[HSE06] rock-salt NaBr [Fm-3m]: Debye temperature = 215 K [measured: Debye temperature 225 K (measured at about half the Debye temperature)]
[r2SCAN+D3] FeGa3 [P42/mnm]: mean atomic volume = 15.3 Å³ per atom [measured: volume 16.12 Å³/atom (diffraction)]
[G0W0 from r2SCAN] galena (PbS) [Fm-3m], on the r2SCAN+rVV10 structure: calculated bandgap = 1.00 eV [measured: band gap 0.41 eV (direct)]
[HSEsol] La2ZrS5 [Pnma]: mean atomic volume = 21.2 Å³ per atom [measured: volume 21.71 Å³/atom (100 K, diffraction)]
[PBEsol] KZn4(BO3)3 [P2/c]: a-axis length = 6.928 Å, b lattice parameter = 4.992 Å, lattice parameter c = 12.535 Å, lattice angle β = 93.52 deg
[revPBE+D3] MgAl2O4 spinel [Fd-3m] (remark: the highest polar mode's): frequency of the q = 0 transverse optical mode = 672 cm-1
[RPBE] CePt [Cmcm]: m_spin(Ce) = 0.53 μ_B
[r2SCAN0] ErPO4 [I41/amd]: ΔE_f = -3.42 eV atom⁻¹ [measured: formation enthalpy -1985 kJ/mol (powder, 298 K, oxide-melt drop solution calorimetry)]